DFT results

Crystal & Space group & Case & experimental value & Method & Cell volume per atom [Å3/atom] \\
\hline
CaCu$_{2}$SiS$_{4}$ & #121 & - & - & DFT-HSE06 & 20.0 \\
Zr2Ir3Cd2 & R-3m & -1.2% uniaxial strain along [1-100] & - & PET-OMat-S (machine-learned potential) & 19.2 \\
HfZr2Pt3In3 & Amm2 & - & - & DFT-r2SCAN & 19.5 \\
Ba$_{2}$AuP & #225 & - & - & r2SCAN+D3(BJ) & 29.9 \\
Nb5Fe & Cmmm & - & - & DFT-PBEsol & 16.2 \\
ZrPtSTeSe2 & Cm & - & - & r2SCAN+D3(BJ) & 23.5 \\
Hf$_{4}$Fe & #87 & at 6 GPa & - & DFT-HSE06 & 19.2 \\
stannite-type Cu$_{2}$CdSnTe$_{4}$ & - & -0.8% uniaxial strain along [001] & - & DFT-r2SCAN & 30.2 \\
Cd2OS & Cm & - & - & DFT-r2SCAN & 20.1 \\
RuCu$_{3}$Al$_{4}$ & #123 & - & - & MACE-MPA-0 (machine-learned potential) & 13.3 \\
SrSnO$_{3}$ & #63 & - & SrSnO3 (Pnma): volume = 13.13 Å³/atom (diffraction) & PBEsol+D3 & 13.2 \\
cubic NbC & - & +2.25% uniaxial strain along [111] & unstrained NbC (Fm-3m): volume = 11.16 Å³/atom (diffraction) & PET-MAD-S 1.6 (machine-learned potential) & 11.5 \\
K2TeCl4 & I4/mmm & - & - & rSCAN & 30.7 \\
Sn$_{2}$SiGe$_{2}$ & #160 & at 4 GPa & - & DFT-PBEsol & 25.1 \\
Al$_{2}$SbAs & #123 & +2.4% uniaxial strain along [110] & - & DFT-PBEsol & 21.0 \\
Sr$_{3}$InO & #221 & -1% biaxial strain in the (001) plane & - & DFT-PBEsol & 27.0 \\
PtCoO$_{2}$ & #166 & at 15 GPa & - & SevenNet-l3i5 (machine-learned potential) & 10.3 \\
HgGeSb$_{2}$ & #166 & - & - & LAK & 28.1 \\
ZnMg2 & I4/mcm & - & - & DFT (LDA) & 18.6 \\
CoNiGe4 & R-3m & at 2.5 GPa & - & MACE-MPA-0 (machine-learned potential) & 15.2 \\
BaAu2In2 & I4/mmm & - & BaAu2In2 (Pnma): volume = 25.51 Å³/atom (293 K, diffraction) & DFT-PBEsol & 25.4 \\
L12 Fe$_{3}$Pt & #221 & - & volume = 12.97 Å³/atom (diffraction) & DFT-r2SCAN & 13.1 \\
Au$_{2}$ZnSiS$_{4}$ & #31 & -3.6% biaxial strain in the (001) plane & - & DFT-r2SCAN & 20.2 \\
B33 NiTi & #63 & - & NiTi (P21/m): volume = 13.68 Å³/atom (diffraction) & DFT-r2SCAN & 13.5 \\